1. Ba2RhIrN2 in P42/mnm: r2SCAN+rVV10 bulk modulus 105 GPa
2. Cu2Be in I4/mcm: DFT-r2SCAN bulk modulus 150 GPa
3. cubic NbTl3S4 in #217: r2SCAN+rVV10 bulk modulus 28 GPa
4. tetragonal ZnIr2OsV2 in #115: DFT-r2SCAN bulk modulus 271 GPa
5. monoclinic Bi2Ir in #14: DFT-r2SCAN bulk modulus 102 GPa
6. orthorhombic BiTlF6 in #38: DFT-r2SCAN bulk modulus 105 GPa
7. rhombohedral NbTaCN in #160, spin polarization neglected: DFT-r2SCAN bulk modulus 323 GPa
8. triclinic NaB3O5 in #1: DFT-r2SCAN bulk modulus 55 GPa
9. monoclinic TiAuRbTe3 in #11: r2SCAN+rVV10 bulk modulus 30 GPa
10. rhombohedral Rb2SnB2O6 in #166: DFT-r2SCAN bulk modulus 76 GPa
11. tetragonal In2AuCuTe4 in #111: r2SCAN+rVV10 bulk modulus 31 GPa
12. tetragonal UBiTe in #129: r2SCAN+rVV10 bulk modulus 61 GPa
13. tetragonal Ga8FeTi2 in #123: DFT-r2SCAN bulk modulus 108 GPa
14. tetragonal Cd4AuPd3 in #123: DFT-r2SCAN bulk modulus 121 GPa
15. orthorhombic Rb2Se in #62: r2SCAN+rVV10 bulk modulus 16 GPa
16. orthorhombic MgCaSi in #62: DFT-PBE bulk modulus 50 GPa
17. monoclinic AuNaTe4 in #14: r2SCAN+rVV10 bulk modulus 29 GPa
18. CsCl-type PbSe: r2SCAN+rVV10 bulk modulus 58 GPa [expt.: PbSe (rock salt, Fm-3m): bulk modulus 47.9 GPa (298 K, high-pressure neutron powder diffraction)]
19. triclinic Al3Tl2K2F13 in #2: r2SCAN+rVV10 bulk modulus 39 GPa
20. RbAuBr3 in C2/m: r2SCAN+rVV10 bulk modulus 18 GPa
21. tetragonal In2TiLi in #123: DFT-r2SCAN bulk modulus 64 GPa
22. Hf3Mo2Si3 in P63/mcm: DFT-r2SCAN bulk modulus 186 GPa
23. orthorhombic NiTaZr in #62: DFT-r2SCAN bulk modulus 164 GPa
24. CaCO3-IIIb in P-1: DFT-r2SCAN bulk modulus 67 GPa [expt.: CaCO3 (calcite, R-3c): bulk modulus 73.3 GPa (298 K)]
25. rhombohedral Ti2MgO2 in #166: DFT-r2SCAN bulk modulus 185 GPa
26. tetragonal Bi2YO4Br in #123: r2SCAN+rVV10 bulk modulus 79 GPa
27. Rb4PdC16Br6 in Cm: r2SCAN+rVV10 bulk modulus 54 GPa
28. CsSi2O3N in P6322: r2SCAN+rVV10 bulk modulus 92 GPa
29. cubic CrTi3C4 in #221, spin polarization neglected: DFT-r2SCAN bulk modulus 277 GPa
30. monoclinic CdBiKO4 in #10, spin polarization neglected: r2SCAN+rVV10 bulk modulus 62 GPa
31. cubic AlNbOs2 in #225: DFT-r2SCAN bulk modulus 279 GPa
32. tetragonal Nb2HfGe2 in #127: DFT-r2SCAN bulk modulus 174 GPa